DFT results

magnesium zinc oxide MgZnO₂ (R3̄m) / GGA-PBE (remark: doubtful: it includes the strain energy of another functional's geometry) / relative energy E_rel (reference: Pmm2 structure): 1.99 meV/atom
Ta2O5 (Pmmn), +2.25% biaxial strain in the (001) plane, other dimensions held / PET-OMat-S (machine-learned potential) (remark: without LO-TO splitting) / highest phonon wavenumber at q = 0 (without LO–TO splitting): 885 cm^-1
cobalt nickel silicide CoNiSi₄ (P4/mmm), +1% biaxial strain in the (001) plane / GGA-PBE / volume: 13.2 A^3/atom
Co₂Ag₃ intermetallic (R3̄m) / EAM (force field) / lowest optical phonon frequency at Γ (imaginary shown as negative): 55.06 cm^-1
BrCl₂K₃ (P3̄m1) / optB88-vdW / volume: 28.1 A^3/atom
GeMg₂O₆Si (R3), R3 order with 100% unlike pairs / MACE-MPA-0 (machine-learned potential) / energy measured from that of the R3 ordering with an unlike-pair fraction of 25%: 104.2 meV/atom
brookite (titania), +3.6% shear strain between [010] and [001] / HSE / calculated direct band gap: 3.845 eV [expt.: unstrained TiO2 (brookite, Pbca): band gap = 3.0 eV]
Pb₂InTaO₆ (lead indium tantalate) (I4/m) / HSE06@PBE / calculated energy gap: 3.37 eV
B1 magnesium sulphide / GW (G0W0@PBE) / calculated energy gap: 4.27 eV
GaAl₂ intermetallic (P3̄m1) / SCAN / enthalpy of formation: 0.02 eV atom⁻¹
AlBN₃Y (P3m1) / PET-OMat-S (machine-learned potential) / lowest optical phonon frequency at Γ (imaginary shown as negative): -174.9 cm^-1
Pd₃Fe intermetallic (C2/m) / GGA-PBE / net magnetization: 1.02 μB/atom [expt.: Pd3Fe (Cu3Au type, Pm-3m): saturation moment per atom = 1 μB (approximate value)]
C₂SiTi (R3m) / PET-MAD-S 1.6 (machine-learned potential) (remark: without LO-TO splitting) / highest phonon wavenumber at q = 0 (without LO–TO splitting): 781 cm^-1
Na₄SnO₄ (sodium orthostannate) (P1̄), -2% uniaxial strain along [001] / GGA-PBE (remark: doubtful) / orientationally averaged effective hole mass (harmonic average): 7.779 m_e
CSi₃ (R3m) / optB86b-vdW / DOS within ~0.2 eV of EF: 0.189 states/eV per atom / mean Fermi velocity ⟨vF⟩: 6.454 10⁵ m/s
MoSe₂Te₂W (P3m1) / MS2 / orientationally averaged effective hole mass (harmonic average): 1.145 m_e
InAl₁₁ intermetallic (Amm2) / PET-OMat-S (machine-learned potential) / bulk modulus B0: 67 GPa
LiAlVP3 (Ama2) / GGA-PBEsol / volume: 18.2 A^3/atom
scheelite-type INaO₄, -1.5% biaxial strain in the (001) plane / GGA-PBE / volume: 14.8 A^3/atom [expt.: unstrained INaO4 (I41/a): volume = 14.18 Å³/atom (diffraction)]
O2-type LCO / MACE-MPA-0 (machine-learned potential) / volume: 8.5 A^3/atom [expt.: LiCoO2 (R-3m): volume = 8.06 Å³/atom (diffraction)]
La₂Pd₃IrGa₄ intermetallic (P4mm) / GGA-PBE / density: 8.932 g/cm^3 / mean distance to the closest neighbouring atom: 2.688 Å / unit-cell parameter a: 4.387 Å / unit-cell edge length c: 10.32 Å / mean radius of the first coordination shell around the gallium site: 2.558 Å
BaCrCuO₅Y (P4mm) / PET-OMat-S (machine-learned potential) (remark: without LO-TO splitting) / highest phonon wavenumber at q = 0 (without LO–TO splitting): 583 cm^-1
tetragonal germania, +1.6% uniaxial strain along [100] / DFT-LDA / volume: 9.1 A^3/atom [expt.: unstrained GeO2 (P42/mnm): volume = 9.20 Å³/atom (diffraction)]
Co₄GeSi₃ (R3), -1.5% biaxial strain in the (0001) plane / GGA-PBE / unit-cell parameter a: 6.241 Å / unit-cell edge length c: 7.915 Å / density: 7.327 g/cm^3 / mean distance to the closest neighbouring atom: 2.322 Å / distance from silicon to the closest atom in its first coordination shell: 2.308 Å / distance from Si to its farthest first-shell neighbor: 2.831 Å
Hf₃O₈Si (Pmm2) / GGA-PBEsol / volume: 10.6 A^3/atom
Ag₂Co₇Sn₃ intermetallic (P3m1) / WC (remark: doubtful: it includes the strain energy of another functional's geometry) / enthalpy of formation: 0.21 eV atom⁻¹
cadmium zinc telluride CdZnTe₂ (P4̄m2) / Stillinger-Weber (force field) / isotropic shear modulus μ (Hill approximation): 19.91 GPa / modulus of elasticity (Hill average): 52.42 GPa / single-crystal elastic constant C11: 81.92 GPa / single-crystal elastic constant C12: 28.25 GPa / single-crystal elastic constant C13: 35.47 GPa / single-crystal elastic constant C33: 66.71 GPa
CuPt-ordered Ga2AsSb (R3m) / GGA-PBE / unit-cell parameter a: 4.238 Å / unit-cell edge length c: 20.77 Å / density: 5.183 g/cm^3 / mean distance to the closest neighbouring atom: 2.544 Å
MgMn₂O₄ (magnesium manganite) (I4₁/a) / r²SCAN (remark: not the ground state) / volume: 10.8 A^3/atom [expt.: MgMn2O4 (I41/amd): volume = 10.88 Å³/atom (diffraction)]
K₂PbSiTe₄ (C2/m), -0.75% biaxial strain in the (001) plane / GGA-PBE / volume: 33.9 A^3/atom
TaC (tantalum monocarbide) (P3m1) / GGA-PBEsol / DOS within ~0.4 eV of EF: 0.405 states/eV per atom
Ga₂O₃ (gallium(III) oxide) (Pbcn) / HSE06@PBE / calculated direct band gap: 4.280 eV [expt.: Ga2O3 (β, C2/m): smallest direct gap = 4.9 eV (ARPES)]